Crystal & Symmetry & Case & Method & Remark & Result & observed \\
\hline
Ga3N2As & No. 119 & (100) biaxial strain, ε = -3% & AM05 & - & density of states within about 0.2 eV of the Fermi level 0.086 states/eV per atom; energy relative to the unstrained cell 19.62 meV/atom; mean in-plane stress, positive in tension -7.494 GPa & - \\
Al3P2As & No. 21 & (001) biaxial strain, ε = +0.8% & PBEsol & - & lattice constant a 5.584 Å; lattice constant b 16.75 Å; lattice constant c 5.494 Å; density 2.816 g/cm³; mean distance to the nearest neighbour 2.393 Å; shortest distance from Al to its first shell of neighbours 2.380 Å & - \\
ordered PbS0.5Te0.5 & No. 123 & - & PET-OMat-S (machine-learned potential) & - & formation energy -0.41 eV per atom & - \\
NbN & Fm-3m & - & SCAN & - & volume 11.0 Å³ per atom & volume 10.50 Å³/atom (diffraction) \\
cubic Rb2KFeF6 & - & - & r2SCAN & - & largest spin moment on one atom 4.266 μB & - \\
Ga6AlN7 & No. 12 & - & r²SCAN+rVV10 & doubtful & mean electron effective mass 0.27 electron masses & - \\
PtBi4 & No. 125 & +5.4% [110]/[001] shear strain & PBE & - & computed band gap 0.00 eV & - \\
TiTaO4 & No. 115 & in the ScTaO4 lattice & rSCAN & - & density of states within about 0.2 eV of the Fermi level 0.415 states/eV per atom; spin polarisation near the Fermi level 80.09 %; largest spin moment on one atom 0.762 μB & - \\
Mg4GeSiO8 & I-4 & - & MACE-MPA-0 (machine-learned potential) & - & shear modulus (Hill average) 41.79 GPa; Young's modulus (Hill average) 109.1 GPa; elastic constant C11 121.2 GPa; elastic constant C12 80.37 GPa; elastic constant C13 72.30 GPa; elastic constant C33 148.2 GPa & - \\
Ga3SbAs2 & P3m1 & - & PBEsol & - & formation energy -0.22 eV per atom & - \\
NaSbSe2 & No. 166 & in the NaAsSe2 lattice & SevenNet-l3i5+D3(BJ) (machine-learned potential) & - & bulk modulus 66 GPa & - \\
AuIn3 & No. 71 & in the CuIn3 lattice & PBEsol & - & mean distance to the nearest neighbour 2.821 Å; mean distance from the Au site to its 10 nearest neighbours 2.879 Å & - \\
Ru2NiAl3 & Cmmm & - & PBE & doubtful: the average over energy may be far from the value at the Fermi level itself, and can even change the other way & density of states within about 0.2 eV of the Fermi level 0.251 states/eV per atom & - \\
YScInN3 & No. 156 & - & PET-OMAD-S (machine-learned potential) & - & volume 12.6 Å³ per atom & - \\
NbRu2IrO8 & No. 44 & under 10 GPa & MACE-MPA-0 (machine-learned potential) & - & volume 10.9 Å³ per atom & - \\
zinc metasilicate & No. 44 & +2.4% axial strain along [100] at fixed cross-section & PBEsol & - & hole mass (harmonic mean over directions) 0.965 m_e; energy relative to the unstrained cell 6.420 meV/atom; uniaxial stress, positive in tension 10.02 GPa & - \\
HgO & P3221 & - & PBE+D3(BJ) & - & computed smallest direct gap 1.292 eV & - \\
KIn2Cl3 & No. 71 & - & SevenNet-l3i5 (machine-learned potential) & - & formation energy -1.23 eV per atom & - \\
ScBi2FeO6 & No. 146 & (0001) biaxial strain, ε = +1.5% & LAK & not the ground state & net magnetic moment 0.50 μB per atom & - \\
ZrWS2 & No. 25 & - & PBE & - & density of states within about 0.2 eV of the Fermi level 0.547 states/eV per atom; mean Fermi velocity 4.630 10⁵ m/s & - \\
wurtzite indium(III) nitride & No. 186 & - & LDA & without LO-TO splitting & highest zone-center phonon frequency 571 cm⁻¹ & InN (F-43m): highest zone-centre phonon 457 cm⁻¹ (film, Raman scattering) \\
Mg3PSb & No. 156 & under 4 GPa & PBEsol & - & volume 21.0 Å³ per atom & - \\
Ru2CoNi & P-6m2 & - & PBEsol & doubtful & lattice constant c 8.093 Å & - \\
HfZr2TiN4 & No. 25 & (001) biaxial strain, ε = -1.5% & r2SCAN & - & volume 11.1 Å³ per atom & - \\